Task: estimate the PBE+U result for Sr$_2$MnGaF$_9$ [P2$_1$].
Answer: maximum spin magnetic moment on a single atom 4.660 μ_B

Q: What does DFT (PBEsol) give for Sr$_2$RuNbO$_6$ [P4/mcc]?
A: The maximum spin magnetic moment on a single atom is 0.456 μ_B and the energy relative to the I4/m ordering is 18.23 meV atom⁻¹.

Task: estimate the rev-vdW-DF2 result for chromium sulfide bromide [Pmmn].
Answer: maximum spin magnetic moment on a single atom 2.888 μ_B
As measured, it has an ordered moment of 3.09 μB (orthorhombic FeOCl-type, for Cr, 1.8 K, neutron powder diffraction).

Q: What does r2SCAN meta-GGA give for a sheet of VCl3 (+2.4% biaxial strain in its plane)?
A: The maximum spin magnetic moment on a single atom is 1.912 μ_B.